Compound; Symmetry; Method; Calculated band gap Eg [eV]; experimental value
Lu2O2S; P-3m1; DFT-HSE06; 4.18; band gap = 4.48 eV (powder, diffuse reflectance)
AlSe; P-6m2; G0W0 with spin-orbit coupling; 2.49; -